Within PET-OMAD-S (machine-learned potential), AgCuS6 (C2/m) (remark: doubtful: it includes the strain energy of another functional's geometry) is found to have an energy of formation of 0.00 eV/atom.
GaSeBr7 (Pc) was studied in evGW0@r2SCAN, where its theoretical band gap equals 4.25 eV.
Within hybrid DFT (HSE06), Y3NbO7 (#62) (using the La3NbO7 cell parameters) is found to have a theoretical band gap of 4.38 eV.
Within DFT (r2SCAN), PtCuPTe2 (Cmc21) is found to have a volume of 21.6 Å³/atom.
Within hybrid DFT (HSE06), FrLiHgS2 (#119) is found to have a theoretical band gap of 2.08 eV.
AgCu (P4/mmm) (-2.25% uniaxial strain along [110]) was studied in hybrid DFT (HSE06), where its theoretical band gap equals 0.00 eV.
Within DFT (r2SCAN), Sn2MgO3 (#31) ((001)-plane biaxial strain: -1%) is found to have a lattice constant a of 3.297 Å, a lattice constant b of 4.788 Å, a lattice constant c of 14.37 Å, a density of 4.535 g/cm³, a mean distance to the nearest neighbour of 1.990 Å and a shortest distance from Mg to its first shell of neighbours of 1.905 Å.
Pb4Cd2O4BrCl3 (#1) was studied in hybrid DFT (HSE06), where its mean electron mass equals 0.46 m_e.
Within DFT (r2SCAN), CaPt2Al (#123) is found to have an elastic constant C33 of 228.8 GPa, an elastic constant C44 of 61.19 GPa, a Poisson's ratio (Hill average) of 0.327, a longitudinal speed of sound in a polycrystal of 4.151 km/s, a transverse speed of sound in a polycrystal of 2.103 km/s and an elastic Debye temperature of 272.8 K.
LaIrSi (#198) was studied in DFT-PBEsol, where its theoretical band gap equals 0.00 eV. Measurements on it find a band gap of 0 eV (LaIrSi (ZrOS) type, a metal, no gap).
Within SG4, MgHg3SSe3 (#156) is found to have a volume of 27.4 Å³/atom.
Mn3Sn (#194) was studied in SCAN+rVV10, where its net moment equals 1.42 μB/atom.
Y3Tl (#221) was studied in PET-OMat-S (machine-learned potential), where its volume equals 29.0 Å³/atom.
Within DFT-PBEsol, scheelite gadolinium orthoniobate ((001)-plane biaxial strain: -1.2%) is found to have a strain normal to the (001) plane of 0.886 %.
UAuSb2 (#129) ((001)-plane biaxial strain: +3%) was studied in hybrid DFT (HSE06), where its density of states within about 0.4 eV of the Fermi level equals 0.474 states/eV per atom.
Within PBEsol+D3(BJ), Li2SnTe3 (#8) (Imm2-type ordering) is found to have a theoretical band gap of 0.36 eV.
FeCo3Au3 (#8) (-1.5% axial strain in the [100] direction) was studied in DFT-PBEsol, where its theoretical band gap equals 0.00 eV.
Within PET-OMat-S+D3(BJ) (machine-learned potential), C10H8Br2Fe (P21) (at 1 GPa) is found to have a lowest optical phonon at the zone centre (negative if imaginary) of 39.68 cm⁻¹.
InB4P2As3 (#44) was studied in SCAN, where its density of states within about 0.2 eV of the Fermi level equals 0.092 states/eV per atom.
D022 niobium trialuminide ((110)-plane biaxial strain: -1%) was studied in v2-sregTM, where its theoretical band gap equals 0.00 eV. In experiments on unstrained NbAl3 (tI8 (Al3Ti type), I4/mmm), the band gap is 0 eV (a metal, no gap).
Mn2Fe5Zn (I4/mmm) was studied in PBEsol+DMFT, where its theoretical band gap equals 0.00 eV.
Within DFT (r2SCAN), a freestanding sheet of diantimony trisulfide (Sb2S3) (+1.6% uniaxial strain along the shortest lattice vector, other dimensions fixed) is found to have a mean distance to the nearest neighbour of 2.490 Å, a height between the outermost atoms of 4.712 Å, a shortest distance from S to its first shell of neighbours of 2.422 Å and a longest distance from S to its first shell of neighbours of 2.665 Å.
MgZnSeTe (#160) was studied in DFT-PBEsol, where its elastic constant C13 equals 31.18 GPa, its elastic constant C33 equals 89.51 GPa, its elastic constant C44 equals 14.19 GPa, its Poisson's ratio (Hill average) equals 0.333, its longitudinal speed of sound in a polycrystal equals 3.928 km/s and its transverse speed of sound in a polycrystal equals 1.965 km/s.
Within DFT (r2SCAN), SrLaGa8 (#12) ((001)-plane biaxial strain: +1.5%) is found to have a volume of 20.9 Å³/atom.
TiGa7 (#225) was studied in hybrid DFT (HSE06), where its bulk modulus equals 78 GPa.
YPtAu4 (#216) was studied in DFT-PBEsol, where its volume equals 18.4 Å³/atom.
Within hybrid DFT (HSE06), CaSnSb2O8 (#65) is found to have a theoretical smallest direct gap of 2.482 eV.
Within DFT-PBEsol, Sc2CuC2 (#12) (-1% axial strain in the [001] direction) is found to have a volume of 13.2 Å³/atom.
Fe5Si (#164) (+1% (0001) biaxial strain, out-of-plane dimension fixed) was studied in r2SCAN+rVV10, where its net moment equals 2.10 μB/atom.
Within vdW-DF2, ReFe2Si3 (Cmmm) (on the lattice of MnFe2Si3) is found to have a theoretical band gap of 0.00 eV.
AuAg (#11) (using the AuIn cell parameters) was studied in optPBE-vdW (remark: doubtful), where its mean Fermi velocity equals 10.24 10⁵ m/s.
Within hybrid DFT (HSE06), SnS (P21/m) is found to have a theoretical band gap of 0.90 eV. In experiments on SnS (orthorhombic layered, Pnma), the band gap is 1.15 eV (80 K, optical absorption).